First-principles data

CdZn3Se4 [P-43m], on the lattice of CdZn3S4; HSE06@PBE; computed band gap 2.66 eV; vs measured: CdZn3Se4 (alloy, F-43m): band gap 2.46 eV (film, 15 K, photoluminescence)
CrTaSe2Te2 [P-6m2, hexagonal]; r2SCAN meta-GGA (remark: not the ground state); computed band gap 0.00 eV
Ba2PbTiO6 [P4/mmm, tetragonal], under 8 GPa; HSE06 hybrid DFT; computed band gap 2.24 eV
AgLaF4 [P-6m2]; HSE06 hybrid DFT; computed band gap 4.59 eV
Mo3Si5C8 [P3m1, trigonal], +2% biaxial strain parallel to (10-10); DFT-LDA; computed band gap 0.00 eV
Si2GeO6 [C222, orthorhombic], +1.6% biaxial strain parallel to (001); DFT (PBEsol); computed band gap 4.52 eV
NiAuSn8 [C222, orthorhombic], +3% biaxial strain parallel to (001); r2SCAN meta-GGA; computed band gap 0.00 eV
stishovite (SiO2) [P42/mnm]; PBEsol0; computed band gap 7.93 eV; vs measured: optical gap 8.75 eV (single crystal, 290 K, optical absorption threshold)
SrPbZr2O6 [Pmm2, orthorhombic], lattice parameters set to CaPbZr2O6 values; PBE0@PBE; computed band gap 5.62 eV
Hg4GeS6 [Cc, monoclinic], +0.75% biaxial strain parallel to (001); DFT (PBE); computed band gap 0.36 eV
GaB7N8 [Imm2, orthorhombic]; B3LYP; computed band gap 2.87 eV
rocksalt LaP; RPBE; computed band gap 0.00 eV
Y2Sc4GaN7 [R3m, rhombohedral]; LAK; computed band gap 0.81 eV
Ge7C [C2/m, monoclinic], +2.25% (001) biaxial strain, out-of-plane dimension fixed; GFN1-xTB (tight binding); computed band gap 0.00 eV
ScBSe3 [I-4m2, tetragonal], +1.5% biaxial strain parallel to (001); DFT (PBE); computed band gap 0.00 eV
CuGaSiO4 [I2_12_12_1, orthorhombic], under 3 GPa; DFT (PBEsol); computed band gap 0.49 eV
SnMoS4 [P-6m2, hexagonal], +2.4% biaxial strain parallel to (0001); vdW-DF-C09; computed band gap 0.00 eV
cubic diamond (C); HSE06@PBE; computed band gap 5.28 eV; vs measured: band gap 5.5 eV (diamond, bulk)
Ba2NF [P-3m1]; HSE06@PBE; computed band gap 2.61 eV
ScGe2GaTe5 [P3m1, trigonal], lattice parameters set to ScGe2SbTe5 values; r2SCAN meta-GGA; computed band gap 0.00 eV
Bi2S3, sheet; revPBE+D3; computed band gap 1.14 eV
LiMnPO4 [Fdd2, orthorhombic]; mBJ (remark: not the ground state); computed band gap 3.85 eV
AgInO2 [P3m1]; HSE06+D3(BJ); computed band gap 0.00 eV; vs measured: AgInO2 (3-layer polytype, R-3m): band gap 2.1 eV (powder, diffuse reflectance)
ordered MoS1.5Se0.5 [P-3m1, trigonal], P-3m1-ordered, unlike-pair fraction 5%; GFN1-xTB (tight binding) (remark: doubtful: it relaxed to a cell whose proportions differ from the given one's by over 8%); computed band gap 0.81 eV; vs measured: MoS1.5Se0.5 (alloy, P63/mmc): optical gap 1.79 eV (1 layer, photoluminescence)